Computed values

Within TASK, substitutional platinum on the tungsten site in hexagonal tungsten trioxide (space group #191) (11.1% Pt doping) is found to have a net spin moment of the cell of 1.994 μB and a largest spin moment on one atom of 0.560 μB. Measurements on undoped HgBr2 (Cmc21) find a band gap of 3.3 eV. A neutral Br vacancy in HgBr2 (space group P-3m1) (27-atom cell) was studied in HSE06+D3(BJ), where its calculated widest gap near the Fermi level equals 2.346 eV and its calculated gap between filled and empty levels equals 0.000 eV. Within DFT-r2SCAN, a sheet of VPt3S4Se4 is found to have a lattice constant a of 3.573 Å, a lattice constant b of 12.10 Å and a height between the outermost atoms of 3.111 Å. P substituting for Sb in SnSb2Te4 (space group R-3m) (1 in 8) was studied in DFT-PBEsol (remark: doubtful: it includes the strain energy of another functional's geometry), where its substitution energy equals 0.94 eV. Within r2SCAN+SOC, PbTa7W8 (space group #38) (middle pair) (remark: doubtful: it includes the strain energy of another functional's geometry) is found to have an interaction energy of the pair (negative for attraction) of -0.034 eV. The (110) surface of Fe5Si (space group P4/mmm) (7.9 Å film) was studied in DFT-r2SCAN, where its mean distance to the nearest neighbour equals 2.424 Å, its distance between the film's outermost nuclei equals 6.703 Å and its shortest distance between two atoms equals 2.403 Å. Within DFT-HSE06, CN2Zr8(010) surface (space group #12) (11.5 Å thin film) is found to have a calculated band gap of 0.00 eV. Within r2SCAN+D3(BJ), Hf4SSe3Te4 (space group #8) is found to have an energy of mixing from HfSTe and HfSeTe in the P2/m structure of 0.927 meV/atom. Substitutional tin on the iodine site (site 3 of 4) in AuI4KO12 (space group #1) (8.33% Sn doping) was studied in DFT-PBEsol (remark: doubtful: the cell isn't fully relaxed), where its net spin moment of the cell equals 1 μB and its largest spin moment on one atom equals 0.212 μB. Within rVV10, C3NH5Br (space group #2) is found to have a calculated band gap of 3.49 eV. Within DFT-PBEsol, a neutral Si-on-Co antisite (next to 8 Co) in Co3Si (space group Fm-3m) (32-atom cell) is found to have a mean outward shift of the defect site's first shell of neighbours of -0.068 Å and a largest shift of a host atom of 0.068 Å. FeGaGe (space group Fddd) was studied in DFT-r2SCAN, where its density of states within about 0.4 eV of the Fermi level equals 0.422 states/eV per atom, its spin polarisation near the Fermi level equals -14.18 % and its largest spin moment on one atom equals 1.802 μB. Within HISS, AgCdInS3 (space group Cm) (remark: doubtful) is found to have a hole mass (harmonic mean over directions) of 0.511 m_e. The (110) surface of Hf5Se4 (space group I4/m) (21.9 Å film) was studied in DFT-r2SCAN, where its surface energy equals 0.66 J/m². Substitutional zinc on the platinum site in PtY2 (space group #62) (on 1 of 8 sublattice sites) was studied in r2SCAN+SOC, where its density of states within about 0.4 eV of the Fermi level equals 0.872 states/eV per atom. Within DFT (LDA), MoNi2Si2 (space group #127) (remark: doubtful: it includes the strain energy of another functional's geometry) is found to have a formation energy of -0.46 eV per atom.